First-principles data

When the (10-11) surface plane of ScCo6Ge6 [P6/mmm, hexagonal] (7.5 Å thick layer) is calculated with r2SCAN+rVV10 (remark: doubtful: it includes the strain energy of another functional's geometry), the surface energy per unit area is 1.97 J/m². When 3R-AgAlO2 is calculated with DFT (PBEsol), the median optical transition energy E_med is 4.765 eV. We ran PET-OMat-S (machine-learned potential) on the (010) surface plane of orthorhombic MnNiGe [Pnma, orthorhombic] (7.3 Å thick layer) and found that its surface energy per unit area is 1.68 J/m². We ran DFT (r2SCAN) on CoNi2Zn [I4/mmm] and found that its total magnetic moment per atom is 0.70 μB/atom. When AgTeI [C2/m, monoclinic] is calculated with DFT (PBEsol), the isotropic shear modulus μ (Hill approximation) is 12.43 GPa, the E_VRH is 32.00 GPa, the Voigt-Reuss-Hill Poisson ratio ν_VRH is 0.287, the speed of sound (longitudinal, polycrystalline) is 2.523 km s⁻¹ and the aggregate shear-wave velocity V_S is 1.380 km s⁻¹. When v_Hf[0] in HfTaV2Ge2 [P4mm, tetragonal] (vs. pure elements, 24 atoms/cell) is calculated with DFT (r2SCAN), the formation enthalpy is 3.70 eV. When H_i[0] in BaNi4Ga6 [P-6m2, hexagonal] (33-atom simulation cell) is calculated with hybrid DFT (HSE06), the DOS near E_F (about ±0.4 eV) is 0.290 states/eV per atom. When the (100) surface plane of LiMgBN2 [I-4m2, tetragonal] (11.3 Å thick layer) is calculated with DFT (r2SCAN), the ionisation energy is 4.96 eV. We ran DFT (r2SCAN) on Ta_Mo[0] (next to 2 Mo and 6 W) in TaW8Mo3 [C2/m, monoclinic] (36-atom simulation cell) and found that its DOS near E_F (about ±0.4 eV) is 0.424 states/eV per atom. We ran WC on the (110) surface of AgIn4 [I4/mmm] (4.6 Å film) and found that its E_vac − E_F is 3.94 eV. We ran hybrid DFT (HSE06) on V2MoB6 [P6/mmm, hexagonal] and found that its DOS near E_F (about ±0.4 eV) is 0.284 states/eV per atom. We ran DFT (r2SCAN) on Al5In3Sb4As4 [Cm, monoclinic] and found that its heat of formation is -0.19 eV atom⁻¹. When Sn_In in Mg2TiRh4In [P4/mmm, tetragonal] (sublattice concentration 1/4) is calculated with TM, the DOS near E_F (about ±0.4 eV) is 0.260 states/eV per atom. When a neutral Pt-on-Ta antisite in TaMoCo4Pt2 [Amm2] (32-atom cell, from the pure elements) is calculated with PET-OMat-S (machine-learned potential), the formation enthalpy is 2.09 eV. We ran WC on the (110) surface plane of ScNbO4 [C2/m, monoclinic] (7.4 Å thick layer) and found that its electron affinity χ is 3.56 eV. When a (110) film of SnAu (about 15 Å thick) is calculated with HLE17, the DOS near E_F (about ±0.2 eV) is 0.435 states/eV per atom. When the (100) surface of Ti4Nb4Zn [I4/mmm] (18.7 Å film) is calculated with DFT (LDA), the DOS near E_F (about ±0.2 eV) is 1.281 states/eV per atom. We ran DFT (r2SCAN) on MoCo3 [Pmmn, orthorhombic] and found that its total magnetic moment per atom is 0.50 μB/atom. When the (11-20) surface of K4BeP2 [R-3m] (8.3 Å film) is calculated with DFT (r2SCAN), the surface energy per unit area is 0.38 J/m². We ran DFT (PBEsol) on NbPd3 [Pmmn, orthorhombic] and found that its atomic volume is 15.0 Å³ per atom. Experimentally, NbPd3 (I4/mmm) has a volume of 14.90 Å³/atom (diffraction). When RuNi2Cu2Al5 [P4/mmm, tetragonal] is calculated with PET-OMat-S (machine-learned potential), the atomic volume is 12.9 Å³ per atom. When Ag3Al [C2/c, monoclinic] is calculated with hybrid DFT (HSE06), the DOS near E_F (about ±0.4 eV) is 0.250 states/eV per atom. We ran TM on V_Si[0] (site 2 of 3) in Ge3Si3C2 [Pmm2, orthorhombic] (vs. pure elements, 32 atoms/cell) (remark: doubtful: it includes the strain energy of another functional's geometry) and found that its formation enthalpy is 0.36 eV. We ran hybrid DFT (HSE06) on As substituting for P in Ba5SbP2 [Fmmm] (1 in 8) (remark: doubtful: it includes the strain energy of another functional's geometry) and found that its substitutional energy is -0.22 eV.